Calculated properties

We ran r²SCAN+rVV10 on triclinic Ni3Ag2Ge (nickel silver germanide) in No. 2 (spin polarization neglected) and found that its formation energy from the elements is -0.06 eV atom⁻¹.

When rhombohedral PbHg(BO3)2 in No. 148 is calculated with r²SCAN+rVV10, the highest hole effective mass in any crystal direction is 2.42 m₀, the energy separation between the highest and second-highest valence bands at the VBM k-point is 0.78 eV, the minimum interband spacing to the next-higher band over near-edge electron states is 3.32 eV and the minimum VB1–VB2 splitting over states near the VBM is 0.48 eV.

When SbPO4 in C2/c is calculated with HSE, the calculated bandgap is 4.21 eV.

When RbAcTiO4 in P21/c is calculated with r²SCAN, the self-trapping energy of the electron polaron is 1.02 eV, the depth of the electron polaron state below the conduction band minimum is 2.34 eV and the Ti-site electron polaron level below the conduction band edge is 2.34 eV.

When HfO2: monoclinic HfO2 with 1 C and 4 H added, in charge state +2, structure e26f47 is calculated with our DFT code (PBEsol), the energy relative to the starting structure is 0.36 eV.

We ran r²SCAN+rVV10 on β-gold monoselenide and found that its magnetic moment is 0.00 Bohr magnetons per atom.

When tetragonal LiCuTe (lithium copper telluride) in No. 129 is calculated with r²SCAN, the electronic part of the relative permittivity at the r²SCAN level is 8.78.

In the lab, PtHg2 (P4/mmm) shows a volume of 21.33 Å³/atom (diffraction). When PtHg2 in P4/mmm is calculated with GGA-PBE, the volume per atom is 23.1 Å3/atom.

We ran r²SCAN on hexagonal Pr2Ni2I (praseodymium nickel iodide) in No. 194 (remark: 4f moments left out; the magnetic order is undecided) and found that its magnetic moment is 0.02 Bohr magnetons per atom.

When orthorhombic AgCdSb2O7 in No. 74 is calculated with r²SCAN, the density is 7.05 g/cm3, the decomposition energy (negative if stable) is 25 meV per atom and the cohesion energy is 3.90 eV atom⁻¹.

When ZnTe containing 10^16.89 N atoms/cm³, grown at 1000 °C and anion richness 0.31 (0 = anion-poor, 1 = anion-rich) is calculated with VASP (PBEsol), the log₁₀ of the free-hole density nh in cm⁻³ is 18.61, the acceptor ionization energy is 0.0447 eV, the decimal logarithm of the compensation charge density in cm⁻³ is 14.15 and the dopant supersaturation is -0.343 eV.

We ran r²SCAN on rhombohedral NaSb(BO3)2 in No. 148 and found that its density is 4.08 g/cm3, its decomposition energy (negative if stable) is -26 meV per atom and its cohesion energy is 5.51 eV atom⁻¹.

We ran r²SCAN+rVV10 on cubic YWTc2 intermetallic in No. 225 and found that its magnetic moment is 0.00 Bohr magnetons per atom.

We ran r²SCAN on rhombohedral RaNpN2 (radium neptunium nitride) in No. 166 and found that its density is 10.94 g/cm3, its decomposition energy (negative if stable) is 58 meV per atom, its cohesion energy is 4.93 eV atom⁻¹ and its density of states at the Fermi energy is 0.37 per eV per atom.

When monoclinic TiSeS in No. 11 is calculated with rev-vdW-DF2, the density is 4.33 g/cm3, the decomposition energy (negative if stable) is 2 meV per atom and the density of states at the Fermi energy is 0.22 per eV per atom.

We ran a learned potential, at 300 K with vibrations, on a structure that the potential relaxed and DFT didn't on tetragonal LuIr4B4 (lutetium iridium boride) in No. 86 and found that its volume at 300 K from a machine-learned potential including vibrational effects is 11.75 Å3/atom.

We ran VASP (PBEsol with hybrid band edges) on GaSb with 10% GaAs, doped with 10^19.85 cm⁻³ Zn, grown at 500 °C with anion share 0.7 and 10^−1 bar of hydrogen, annealed at 400 °C and found that its log₁₀ of the free-hole density nh in cm⁻³ is 19.85, its acceptor ionization energy is 0.0118 eV, its decimal logarithm of the compensation charge density in cm⁻³ is 15.48 and its dopant supersaturation is -0.137 eV.

When Os2BeSi in Fm-3m is calculated with r²SCAN, the formation energy from the elements is -0.30 eV atom⁻¹.

We ran r²SCAN on the monoclinic RhOF(10-1) surface in No. 14 and found that its work function Φ is 5.76 eV.

We ran our DFT code (PBEsol) on Cu: the Cu(100) surface with 2 Cu and 1 Si added, structure d4566f and found that its energy relative to the starting structure is -0.43 eV.

We ran VASP (PBEsol) on ZnO doped to 10^15 cm⁻³ with lithium, grown at 1000 °C in 10^−1 bar of hydrogen with the anion chemical potential a fraction 1 of the way from the anion-poor to the anion-rich limit, and subsequently annealed at 750 °C (remark: hydrogen from H2 or its compound with the anion, whichever gives it the lower chemical potential) and found that its acceptor ionization energy is 0.234 eV.

When Ba2MgSb2 in Pnma is calculated with r²SCAN+rVV10, the volume per atom is 38.4 Å3/atom.

We ran r²SCAN on tetragonal Sr2ZnO2Cl2 in No. 139 and found that its density is 4.52 g/cm3, its decomposition energy (negative if stable) is 11 meV per atom and its cohesion energy is 4.47 eV atom⁻¹.

We ran GGA-PBE on the B2 PdBe(001) surface in No. 221 and found that its surface energy is 1.76 J m-2.